{"compound": "Ge4STeSe2", "system": "2D sheet", "method": "DFT (PBEsol)", "remark": "doubtful", "valence band maximum below the vacuum level [eV]": 4.18}
{"compound": "(001) monoclinic CaMgO4 surface", "space_group": "P21/c, #14", "system": "5.2 Å film", "method": "DFT (PBEsol)", "valence band maximum below the vacuum level [eV]": 4.67}
{"compound": "(11-20) rhombohedral KTiPBr surface", "space_group": "R3m, #160", "system": "5.7 Å film", "method": "DFT (PBEsol)", "remark": "doubtful: the cells may differ in a second way, such as a distortion that only some of them made, so their differences needn't come from the stated change", "valence band maximum below the vacuum level [eV]": 3.42}
{"compound": "(100) monoclinic SiC surface", "space_group": "C2/m, #12", "system": "14.9 Å film", "method": "DFT (PBEsol)", "valence band maximum below the vacuum level [eV]": 4.10, "experiment": "SiC (phase not stated): ionisation energy = 6.5 eV (approximate value)"}
{"compound": "(11-20) trigonal MgZnO2 surface", "space_group": "P3m1, #156", "system": "4.9 Å film", "method": "hybrid DFT (HSE06)", "valence band maximum below the vacuum level [eV]": 6.82}
{"compound": "HfZrS4", "system": "neutral hafnium-on-zirconium antisite defect (HfZr) in a sheet, 36-atom cell", "method": "hybrid DFT (HSE06)", "valence band maximum below the vacuum level [eV]": 6.99}
{"compound": "Al2O3", "space_group": "R3m", "system": "(11-20) surface, 6.1 Å film", "method": "DFT (PBE)", "valence band maximum below the vacuum level [eV]": 6.64}
{"compound": "(001) orthorhombic NaMgF3 surface", "space_group": "Pnma, #62", "system": "5.3 Å film", "method": "DFT (r2SCAN)", "valence band maximum below the vacuum level [eV]": 8.18}
{"compound": "monoclinic CdZnCl4", "space_group": "C2/m, #12", "system": "2D sheet, 2 layers", "method": "optB88-vdW", "valence band maximum below the vacuum level [eV]": 8.04}
{"compound": "SnPt2S6", "system": "arsenic atom occupying a sulfur lattice site (AsS) (next to 1 Pt and 2 Sn) in a sheet, 1 in 18", "method": "DFT (r2SCAN)", "remark": "doubtful", "valence band maximum below the vacuum level [eV]": 6.07}
{"compound": "HfZrO4", "space_group": "P21/m", "system": "(010) surface, 3.6 Å film", "method": "DFT (PBE)", "valence band maximum below the vacuum level [eV]": 6.06}
{"compound": "WSSe", "space_group": "R3m", "system": "sheet, 1 layer", "method": "DFT (PBE)", "remark": "doubtful", "valence band maximum below the vacuum level [eV]": 5.75}
{"compound": "(0001) trigonal Sc2O3 surface", "space_group": "P-3m1, #164", "system": "16.6 Å film", "method": "DFT (PBE)", "valence band maximum below the vacuum level [eV]": 6.98}
{"compound": "CuInSe2", "space_group": "R3m", "system": "(11-20) surface, 8.2 Å film", "method": "DFT (PBEsol)", "valence band maximum below the vacuum level [eV]": 4.84, "experiment": "CuInSe2 (I-42d): ionisation energy = 5.65 eV (single crystal, (011) face, photoelectron spectroscopy)"}
{"compound": "(001) rock salt ScN surface", "space_group": "Fm-3m, #225", "system": "6.7 Å film", "method": "DFT (r2SCAN)", "valence band maximum below the vacuum level [eV]": 3.63}
{"compound": "AsSbSe2Te", "space_group": "R3m", "system": "sheet, 2 layers", "method": "HSE06@PBE", "remark": "doubtful", "valence band maximum below the vacuum level [eV]": 5.30}
{"compound": "(001) orthorhombic PbHfO3 surface", "space_group": "Pnma, #62", "system": "8.7 Å film", "method": "DFT-LDA", "valence band maximum below the vacuum level [eV]": 5.56}
{"compound": "(010) monoclinic Pb2SSe surface", "space_group": "C2/m, #12", "system": "8.4 Å film", "method": "HSE06@PBE", "valence band maximum below the vacuum level [eV]": 4.98}
{"compound": "InS", "system": "2D sheet", "method": "PBE+D3(BJ)", "valence band maximum below the vacuum level [eV]": 6.55}
{"compound": "(100) tetragonal YSc2InN4 surface", "space_group": "I-4m2, #119", "system": "6.9 Å film", "method": "DFT (PBEsol)", "valence band maximum below the vacuum level [eV]": 3.76}
{"compound": "GeO2", "space_group": "P43212", "system": "(100) surface, 10.0 Å film", "method": "DFT (r2SCAN)", "valence band maximum below the vacuum level [eV]": 8.75}
{"compound": "(010) monoclinic Mg3ZnO4 surface", "space_group": "C2/m, #12", "system": "7.6 Å film", "method": "HSE06+D3(BJ)", "valence band maximum below the vacuum level [eV]": 5.65}
{"compound": "PbSnO2", "system": "2D sheet", "method": "DFT (PBE)", "valence band maximum below the vacuum level [eV]": 4.62}
{"compound": "α-PtO2", "space_group": "P63mc, #186", "system": "2D sheet, 2 layers", "method": "PBE+D3(BJ)", "valence band maximum below the vacuum level [eV]": 6.95}
{"compound": "In2GaP2As", "space_group": "Imm2", "system": "(100) surface, 6.2 Å film", "method": "DFT (PBE)", "valence band maximum below the vacuum level [eV]": 5.19}
{"compound": "(11-20) InN surface", "system": "7.1 Å film", "method": "DFT (PBEsol)", "valence band maximum below the vacuum level [eV]": 5.43}
{"compound": "trigonal ZrSSe", "space_group": "P3m1, #156", "system": "2D sheet, 4 layers", "method": "hybrid DFT (HSE06)", "remark": "doubtful", "valence band maximum below the vacuum level [eV]": 5.99}
{"compound": "Bi2Te2Se", "space_group": "R3m", "system": "sheet, 1 layer", "method": "DFT-LDA", "remark": "doubtful", "valence band maximum below the vacuum level [eV]": 5.99}
{"compound": "(111) cubic Cu2O surface", "space_group": "Pn-3m, #224", "system": "4.9 Å film", "method": "HSEsol", "valence band maximum below the vacuum level [eV]": 6.11, "experiment": "ionisation energy = 5.78 eV ((111) face, 90 K, 6 eV laser photoemission)"}
{"compound": "(010) orthorhombic ScGaAlN3 surface", "space_group": "Imm2, #44", "system": "8.8 Å film", "method": "DFT (PBE)", "valence band maximum below the vacuum level [eV]": 4.49}
{"compound": "cubic diamond (C)", "system": "(110) surface, 8.8 Å film, hydrogen-capped", "method": "DFT (PBEsol)", "valence band maximum below the vacuum level [eV]": 3.11}
{"compound": "(11-20) trigonal Mg2SSe surface", "space_group": "P3m1, #156", "system": "6.2 Å film", "method": "hybrid DFT (HSE06)", "valence band maximum below the vacuum level [eV]": 6.67}